First-principles data

- CsRbO2 (C2/c), on the lattice of CsKO2: LAK calculated band gap 2.5 eV
- AsSb (#186): r2SCAN+rVV10 calculated band gap 0.0 eV; vs measured: AsSb (R3m): band gap = 0 eV (metallic, no gap)
- RuPt4NiSi4 (Amm2), -0.5% uniaxial strain along [100]: HSE calculated band gap 0.0 eV
- Cu4Zr2Te5S (#8), biaxially strained by +4.5% in the (001) plane: r²SCAN calculated band gap 0.4 eV
- Na4SrTe2F2 (#123): rev-vdW-DF2 calculated band gap 0.5 eV
- MoVSi (#62): HSE calculated band gap 0.0 eV
- Hg3STe2 (#1): HSE calculated band gap 1.0 eV
- V4ZnAlC2 (P-6m2), +3% uniaxial strain along [1-100]: HSE calculated band gap 0.0 eV
- Zr6AlCrO2 (#38): HSE calculated band gap 0.0 eV
- D022 Mn3Ga (#139), at 4 GPa: r²SCAN calculated band gap 0.0 eV; vs measured: Mn3Ga (tetragonal DO22, I4/mmm) at ambient pressure: band gap = 0 eV (a metal, no gap)
- InAlSe2 (#122), at 1 GPa: HSE calculated band gap 1.8 eV
- TiTaRh5Pt (Pmm2): MS-B86bl calculated band gap 0.0 eV
- CuPd4In (Cmmm): GGA-PBEsol calculated band gap 0.0 eV
- Pb3Be3S2Se4 (Cm): DD-r2SCANH calculated band gap 1.8 eV
- CsMg3CdSb3 (#25): HSE calculated band gap 1.2 eV
- La2Ag3Al (#69), +4.5% shear deformation between [001] and [010]: HSE calculated band gap 0.0 eV
- YLi2Sn2 (#129): HSE calculated band gap 0.0 eV
- MoWCoNi2Si4 (#5), at 12 GPa: BEEF-vdW calculated band gap 0.0 eV
- C40 chromium disilicide (#180), under biaxial strain of +1.5% in the (0001) plane, other dimensions fixed: HSE calculated band gap 1.4 eV; vs measured: unstrained CrSi2 (C40 hexagonal, P6222): band gap = 0.35 eV (indirect)
- BaSrCa2Bi2O (I4mm): HSE calculated band gap 1.2 eV
- Li2HgGeS3Se (P1), P1 order with 67% unlike pairs: HSE calculated band gap 3.0 eV
- Ti3Mo2Cu (#164), fixed Ti3Ni2Cu cell: r²SCAN calculated band gap 0.0 eV
- Ga5AlN3P3 (#8): GGA-PBEsol (remark: doubtful: the gap is so narrow that the bands may be crossed or inverted) calculated band gap 0.0 eV
- antiperovskite Li3SeH, biaxially strained by +1% in the (111) plane: SG4 calculated band gap 3.3 eV